Simulation summary

At the DFT (r2SCAN) level, MgZr$_2$Cu$_2$ (#127) shows a volume of 18 Å³/atom.
At the DFT (r2SCAN) level, MgZr7C4Bi2H4 (R-3m) shows a volume of 15 Å³/atom.
According to DFT (PBEsol), TaGaAs (P4/nmm) has a volume of 17 Å³/atom.
At the r²SCAN+rVV10 level, Cs$_2$Rb$_3$Na$_2$Ag$_8$V$_5$O$_{20}$ (#5) shows a volume of 16 Å³/atom.
According to DFT (r2SCAN), Zr$_6$CN$_5$ (#12) has a volume of 12 Å³/atom.
At the DFT (r2SCAN) level, Mn$_4$Pd (#71) shows a volume of 15 Å³/atom.
According to DFT (r2SCAN), CoAlGeO$_5$ (#2) has a volume of 10 Å³/atom.
According to r²SCAN+rVV10, RaTaO$_3$ (#221) has a volume of 14 Å³/atom.
At the DFT (r2SCAN) level, PdO$_2$ (#205) shows a volume of 10 Å³/atom.
According to DFT (r2SCAN), Nb$_{11}$Pd (#123) has a volume of 18 Å³/atom.
According to DFT (PBEsol), BaHf$_2$N$_3$ (#164) has a volume of 14 Å³/atom.
According to r²SCAN+rVV10, YBi$_3$S$_6$ (#166) has a volume of 26 Å³/atom.
At the DFT (r2SCAN) level, Mn$_2$RuSn (#119) shows a volume of 15 Å³/atom.
According to hybrid DFT (HSE06), Li$_4$TaSb$_{11}$O$_{32}$ (#69) has a volume of 11 Å³/atom.
At the DFT (r2SCAN) level, SrPtTe (#198) shows a volume of 28 Å³/atom.
According to DFT (r2SCAN), Cs$_2$KLuH$_6$ (#225) has a volume of 21 Å³/atom.
At the r²SCAN+rVV10 level, CdIn2GeP4 (I-42m) shows a volume of 24 Å³/atom.
According to DFT (r2SCAN), EuB2O4 (Pbcn) has a volume of 12 Å³/atom. In the lab, it shows a volume of 12.34 Å³/atom (diffraction).
According to DFT (r2SCAN), Ti2TaB6 (R-3m) has a volume of 9 Å³/atom.
At the r²SCAN+rVV10 level, NaLi$_2$Sr$_8$Cu$_2$Si$_4$Cl$_5$ (#166) shows a volume of 26 Å³/atom.
At the DFT (r2SCAN) level, CsZr4Si4Te4 (Cmmm) shows a volume of 27 Å³/atom.
At the DFT (r2SCAN) level, Ba3Nb32VO56 (P1) shows a volume of 13 Å³/atom.
According to r²SCAN+rVV10, Cs2ZnO2 (Ibam) has a volume of 22 Å³/atom.
At the DFT (r2SCAN) level, NaCa3Dy2Ru6Si6 (P4mm) shows a volume of 20 Å³/atom.